DFT results

GeBi2S2Te2 (I-4m2, tetragonal) / DFT (PBE) (remark: doubtful: it includes the strain energy of another functional's geometry) / ΔEf -0.01 eV/atom
BiTeCl (P6_3mc, hexagonal) / r2SCAN+D3(BJ) / ΔEf -0.71 eV/atom [experimental value: formation enthalpy = -165 kJ/mol (give or take 0.023, at 298 K, from vapour pressures)]
Li4AgI5 (I4/mmm) / PET-MAD-S 1.6 (machine-learned potential) / ΔEf -1.28 eV/atom
Pb2HfNbO6 (P4/mmm) / SevenNet-0 (machine-learned potential) / V/N 14.2 A^3/atom